First-principles data

tetragonal rutile tin(IV) oxide, under biaxial strain of -1% in the (001) plane by GGA-PBE -> volume 12.5 Å³/atom; vs observed: unstrained SnO2 (P42/mnm): volume 11.92 Å³/atom (diffraction)